TaRuAs (F-43m) | DSH | theoretical band gap 1.18 eV
MgCuO2 (Cmme), -1.5% uniaxial strain along [010] | r²SCAN+D3(BJ) | cell volume per atom 9.2 Å^3/atom
GdCo<sub>3</sub>B<sub>2</sub> (P6/mmm) | PBEsol | unit cell dimension a 4.976 angstrom | c 2.963 angstrom | mass density 9.296 g/cc | mean nearest-neighbour distance 2.198 angstrom | average distance from Gd to its 20 nearest neighbors 2.896 angstrom [experiment: a = 5.066, c = 3.022 Å (polycrystal, X-ray diffraction)]
SrRhNi (Imma) | PBEsol | ρ(300 K) 24.6 μΩ-cm